compound  space group  system  theory  calculated band gap [eV]  measured
beta-Li3Sb  -  -  DFT (LDA)  0.77  band gap = 1.25 eV (β)
InB3N4  #215  +1% biaxial strain in the (111) plane  LDA (VWN)  3.27  -
BNbO4  #141  -  hybrid DFT (HSE06)  4.24  -
TiTe2  #194  -  LDA (VWN)  0.00  TiTe2 (P-3m1): band gap = 0 eV (metallic, no gap)